Calculated properties

Crystal & Space group & System & Theory & Remark & Result & lab value \\
\hline
ScLaSe$_{2}$ & P4/mmm, #123 & same cell size and shape as YScSe$_{2}$ & DFT-r2SCAN & - & density of states within about 0.2 eV of the Fermi level 0.604 states/eV per atom; mean Fermi velocity 6.157 10⁵ m/s; Drude plasma energy (mean over directions) 5.779 eV; Drude plasma energy (in the basal plane) 5.792 eV; Drude plasma energy (along c) 5.751 eV; resistivity times mean free path, ρλ (mean over directions) 10.51 10⁻¹⁶ Ω m² & - \\
Y$_{2}$TeSe & R3m, #160 & +1.5% uniaxial deformation along [11-20] & DFT-PBEsol & - & density of states within about 0.2 eV of the Fermi level 0.191 states/eV per atom; energy relative to the unstrained cell 1.429 meV/atom; uniaxial stress, positive in tension 1.220 GPa & - \\
rutile RuO$_{2}$ & - & -1.5% (110) biaxial strain & DFT-PBEsol & - & density of states within about 0.2 eV of the Fermi level 0.592 states/eV per atom; energy relative to the unstrained cell 10.61 meV/atom; mean in-plane stress, positive in tension -11.34 GPa & - \\
W3Nb & Ama2 & - & rMS-RPBEl & doubtful & density of states within about 0.2 eV of the Fermi level 0.682 states/eV per atom & - \\
Ti$_{5}$Mg & P-6m2, #187 & at a pressure of 10 GPa & MS-PBEl & - & density of states within about 0.2 eV of the Fermi level 0.861 states/eV per atom & - \\
Zn$_{2}$Si & P-3m1, #164 & same cell size and shape as Zn$_{2}$Ga & rSCAN & - & density of states within about 0.2 eV of the Fermi level 0.290 states/eV per atom; mean Fermi velocity 12.44 10⁵ m/s & - \\
ThCr2Si2-type Co$_{2}$LaP$_{2}$ & - & - & DFT-r2SCAN & - & density of states within about 0.2 eV of the Fermi level 0.597 states/eV per atom; spin polarisation near the Fermi level 20.26 %; largest spin moment on one atom 0.683 μB & ordered moment = 0.4 μB (tetragonal, for Co) \\
Ga$_{5}$ZnNb$_{2}$ & Cmmm, #65 & - & DFT (LDA) & - & density of states within about 0.2 eV of the Fermi level 0.257 states/eV per atom & - \\